- CuMgKSe₂ in P2/c, monoclinic, at 6 GPa: LDA V/N 20.4 Å³ per atom
- Zr₂TaTe₆ in P3̄m1, trigonal: LDA V/N 27.0 Å³ per atom
- Zn₂BeMgTe₄ in R3m, rhombohedral, -2.4% biaxial strain in the (10-10) plane: r2SCAN V/N 27.5 Å³ per atom
- SiO2 in P6322, +0.8% uniaxial strain along [0001]: HSE06 V/N 15.9 Å³ per atom; vs observed: unstrained SiO2 (P3221): volume 12.57 Å³/atom (diffraction)
- NbTiN in P4/nmm, tetragonal: SevenNet-l3i5 (machine-learned potential) V/N 13.0 Å³ per atom
- inverse perovskite SnSr₃O, -1.6% uniaxial strain along [001]: r2SCAN V/N 27.0 Å³ per atom
- Mo2Al in P-3m1: EAM (force field) V/N 16.7 Å³ per atom
- TiSi₃C₄ in Amm2, orthorhombic, +1.5% uniaxial strain along [010]: GFN1-xTB (tight binding) V/N 11.4 Å³ per atom